Task: estimate the DFT-PBEsol result for Mn3Al5 in P4/mmm.
Answer: elastic constant C13 113.4 GPa, elastic constant C33 210.0 GPa, elastic constant C44 137.4 GPa, largest spin moment on one atom 1.393 μB and Poisson's ratio (Hill average) 0.357

Task: estimate the r2SCAN+D3(BJ) result for In2S2Se in R-3m.
Answer: elastic constant C13 16.70 GPa, elastic constant C33 37.83 GPa, elastic constant C44 13.79 GPa and Poisson's ratio (Hill average) 0.257

Task: estimate the DFT (r2SCAN) result for TaNb2TiCo8 in P3m1 (remark: doubtful).
Answer: elastic constant C13 140.5 GPa, elastic constant C33 320.9 GPa, elastic constant C44 52.03 GPa, largest spin moment on one atom 1.747 μB, Poisson's ratio (Hill average) 0.354 and longitudinal speed of sound in a polycrystal 5.424 km/s

Task: estimate the DFT (r2SCAN) result for Co4Cu3 in I4/mmm.
Answer: elastic constant C13 151.6 GPa, elastic constant C33 216.8 GPa, elastic constant C44 119.9 GPa, largest spin moment on one atom 1.902 μB, Poisson's ratio (Hill average) 0.313 and longitudinal speed of sound in a polycrystal 5.600 km/s

Task: estimate the DFT (r2SCAN) result for NiCrSb2 in P63/mmc (on the lattice of NiWSb2).
Answer: elastic constant C13 81.84 GPa, elastic constant C33 130.0 GPa, elastic constant C44 63.02 GPa, largest spin moment on one atom 3.521 μB, Poisson's ratio (Hill average) 0.330 and longitudinal speed of sound in a polycrystal 4.153 km/s

Q: What does DFT (r2SCAN) give for TaAu3 in P-6m2?
A: The elastic constant C13 is 129.1 GPa, the elastic constant C33 is 243.3 GPa, the elastic constant C44 is 32.06 GPa, the Poisson's ratio (Hill average) is 0.405, the longitudinal speed of sound in a polycrystal is 3.347 km/s and the transverse speed of sound in a polycrystal is 1.338 km/s.

Task: estimate the BEEF-vdW result for 1T-TaTe2 in P-3m1.
Answer: elastic constant C13 10.00 GPa, elastic constant C33 24.90 GPa, elastic constant C44 8.24 GPa and Poisson's ratio (Hill average) 0.225

Task: estimate the DFT-PBEsol result for VPd3 in P63/mmc.
Answer: elastic constant C13 142.0 GPa, elastic constant C33 368.6 GPa, elastic constant C44 51.46 GPa, largest spin moment on one atom 0.960 μB, Poisson's ratio (Hill average) 0.341 and longitudinal speed of sound in a polycrystal 5.385 km/s
Experiment gives VPd3 (I4/mmm) a longitudinal speed of sound of 5.14 km/s (by ultrasonic measurement, on a polycrystal).

Q: What does DFT-PBEsol give for BeCdSnO4 in I-4?
A: The elastic constant C13 is 68.28 GPa, the elastic constant C33 is 84.04 GPa, the elastic constant C44 is 36.15 GPa, the Poisson's ratio (Hill average) is 0.330, the longitudinal speed of sound in a polycrystal is 4.968 km/s and the transverse speed of sound in a polycrystal is 2.502 km/s.

Q: What does DFT (r2SCAN) give for NdYIn2Al4 in P4/mmm?
A: The elastic constant C13 is 30.45 GPa, the elastic constant C33 is 139.4 GPa, the elastic constant C44 is 57.50 GPa, the largest spin moment on one atom is 3.130 μB, the Poisson's ratio (Hill average) is 0.176 and the longitudinal speed of sound in a polycrystal is 5.101 km/s.

Q: What does DFT-PBEsol give for NaCd2AlTe4 in I-42m?
A: The elastic constant C13 is 29.44 GPa, the elastic constant C33 is 35.49 GPa, the elastic constant C44 is 13.58 GPa, the Poisson's ratio (Hill average) is 0.369, the longitudinal speed of sound in a polycrystal is 3.114 km/s and the transverse speed of sound in a polycrystal is 1.419 km/s.

Task: estimate the DFT-PBEsol result for TaRh in P4/mmm.
Answer: elastic constant C13 193.6 GPa, elastic constant C33 421.0 GPa, elastic constant C44 123.3 GPa, Poisson's ratio (Hill average) 0.340, longitudinal speed of sound in a polycrystal 5.021 km/s and transverse speed of sound in a polycrystal 2.474 km/s

Q: What does DFT (r2SCAN) give for Ba2MgS3 in P-3m1?
A: The elastic constant C13 is 37.15 GPa, the elastic constant C33 is 92.86 GPa, the elastic constant C44 is 33.15 GPa, the Poisson's ratio (Hill average) is 0.326, the longitudinal speed of sound in a polycrystal is 4.442 km/s and the transverse speed of sound in a polycrystal is 2.259 km/s.

Q: What does DFT-PBEsol give for KYS2 in P63/mmc?
A: The elastic constant C13 is 23.99 GPa, the elastic constant C33 is 79.44 GPa, the elastic constant C44 is 25.92 GPa, the Poisson's ratio (Hill average) is 0.240, the longitudinal speed of sound in a polycrystal is 5.174 km/s and the transverse speed of sound in a polycrystal is 3.024 km/s.

Q: What does DFT-PBEsol give for AlZn2SbO6 in R3?
A: The elastic constant C13 is 124.0 GPa, the elastic constant C33 is 292.6 GPa, the elastic constant C44 is 88.09 GPa, the Poisson's ratio (Hill average) is 0.295, the longitudinal speed of sound in a polycrystal is 7.333 km/s and the transverse speed of sound in a polycrystal is 3.956 km/s.

Q: What does DFT (r2SCAN) give for AgCuAlInSe4 in I-4?
A: The elastic constant C13 is 52.01 GPa, the elastic constant C33 is 77.39 GPa, the elastic constant C44 is 27.33 GPa, the Poisson's ratio (Hill average) is 0.349, the longitudinal speed of sound in a polycrystal is 4.089 km/s and the transverse speed of sound in a polycrystal is 1.967 km/s.

Q: What does rVV10 give for CoPd4Zn in P4/mmm?
A: The elastic constant C13 is 145.0 GPa, the elastic constant C33 is 186.5 GPa, the elastic constant C44 is 85.32 GPa, the largest spin moment on one atom is 2.095 μB, the magnetocrystalline anisotropy per volume (positive for an easy axis) is -0.473 MJ/m³ and the orbital moment of the most magnetic element is 0.119 μB.

Task: estimate the DFT-PBEsol result for MoRh2 in I4/mmm.
Answer: elastic constant C13 208.8 GPa, elastic constant C33 450.7 GPa, elastic constant C44 174.2 GPa, Poisson's ratio (Hill average) 0.288, longitudinal speed of sound in a polycrystal 6.281 km/s and transverse speed of sound in a polycrystal 3.426 km/s

Task: estimate the DFT-PBEsol result for Co2Ni2GeSi in P4mm (on the lattice of Pt2Ni2GeSi).
Answer: elastic constant C13 70.13 GPa, elastic constant C33 203.8 GPa, elastic constant C44 34.11 GPa, largest spin moment on one atom 0.899 μB, Poisson's ratio (Hill average) 0.324 and longitudinal speed of sound in a polycrystal 4.576 km/s

Task: estimate the optB88-vdW result for kesterite-type Cu2ZnGeS4.
Answer: elastic constant C13 63.21 GPa, elastic constant C33 101.0 GPa, elastic constant C44 43.44 GPa, Poisson's ratio (Hill average) 0.318, longitudinal speed of sound in a polycrystal 5.277 km/s and transverse speed of sound in a polycrystal 2.724 km/s

Task: estimate the r2SCAN+D3(BJ) result for Ga3Se2S in P3m1.
Answer: elastic constant C13 14.70 GPa, elastic constant C33 38.37 GPa, elastic constant C44 9.65 GPa and Poisson's ratio (Hill average) 0.264

Task: estimate the DFT-PBEsol result for SrInAlF6 in P312.
Answer: elastic constant C13 19.00 GPa, elastic constant C33 26.10 GPa, elastic constant C44 7.30 GPa, Poisson's ratio (Hill average) 0.415, longitudinal speed of sound in a polycrystal 3.331 km/s and transverse speed of sound in a polycrystal 1.272 km/s

Task: estimate the DFT (r2SCAN) result for NiPt5Cu4 in P4/mmm.
Answer: elastic constant C13 187.8 GPa, elastic constant C33 245.2 GPa, elastic constant C44 100.8 GPa, largest spin moment on one atom 1.066 μB, Poisson's ratio (Hill average) 0.348 and longitudinal speed of sound in a polycrystal 4.456 km/s

Q: What does DFT-PBEsol give for NbPd2Al in P4/mmm?
A: The elastic constant C13 is 168.1 GPa, the elastic constant C33 is 257.6 GPa, the elastic constant C44 is 119.5 GPa, the Poisson's ratio (Hill average) is 0.321, the longitudinal speed of sound in a polycrystal is 5.691 km/s and the transverse speed of sound in a polycrystal is 2.924 km/s.

Q: What does DFT (r2SCAN) give for ordered In0.2Al0.8As0.2Sb0.8 in I-4 (at 1 GPa)?
A: The elastic constant C13 is 46.08 GPa, the elastic constant C33 is 91.10 GPa, the elastic constant C44 is 41.65 GPa, the Poisson's ratio (Hill average) is 0.274, the longitudinal speed of sound in a polycrystal is 4.777 km/s and the transverse speed of sound in a polycrystal is 2.665 km/s.

Q: What does DFT (r2SCAN) give for La3CuHfS7 in P63 (remark: doubtful: it relaxed to a cell whose proportions differ from the given one's by over 8%)?
A: The elastic constant C13 is 50.40 GPa, the elastic constant C33 is 58.13 GPa, the elastic constant C44 is 21.26 GPa, the Poisson's ratio (Hill average) is 0.352, the longitudinal speed of sound in a polycrystal is 3.984 km/s and the transverse speed of sound in a polycrystal is 1.905 km/s.

Q: What does DFT (r2SCAN) give for Pu4YCo3 in I4/mcm (remark: doubtful)?
A: The elastic constant C13 is 29.88 GPa, the elastic constant C33 is 95.66 GPa, the elastic constant C44 is 15.38 GPa, the largest spin moment on one atom is 4.899 μB, the Poisson's ratio (Hill average) is 0.378 and the longitudinal speed of sound in a polycrystal is 2.575 km/s.

Task: estimate the DFT (r2SCAN) result for PtPd2Tl in P4/mmm.
Answer: elastic constant C13 151.6 GPa, elastic constant C33 197.0 GPa, elastic constant C44 61.24 GPa, Poisson's ratio (Hill average) 0.390, longitudinal speed of sound in a polycrystal 3.787 km/s and transverse speed of sound in a polycrystal 1.609 km/s

Task: estimate the DFT-PBEsol result for Mo8Co in I4/mmm.
Answer: elastic constant C13 186.7 GPa, elastic constant C33 446.0 GPa, elastic constant C44 108.0 GPa, largest spin moment on one atom 1.579 μB, Poisson's ratio (Hill average) 0.321 and longitudinal speed of sound in a polycrystal 6.346 km/s

Task: estimate the DFT (r2SCAN) result for Lu2C in R-3m.
Answer: elastic constant C13 24.36 GPa, elastic constant C33 141.1 GPa, elastic constant C44 23.36 GPa, Poisson's ratio (Hill average) 0.261, longitudinal speed of sound in a polycrystal 3.752 km/s and transverse speed of sound in a polycrystal 2.135 km/s

Task: estimate the DFT-PBEsol result for Rh7Ni2 in P-31m.
Answer: elastic constant C13 153.2 GPa, elastic constant C33 507.7 GPa, elastic constant C44 130.4 GPa, largest spin moment on one atom 0.097 μB, Poisson's ratio (Hill average) 0.278 and longitudinal speed of sound in a polycrystal 6.267 km/s

Task: estimate the DFT (r2SCAN) result for K2CuAuC4 in P4/mmm.
Answer: elastic constant C13 1.32 GPa, elastic constant C33 386.6 GPa, elastic constant C44 1.73 GPa and Poisson's ratio (Hill average) 0.292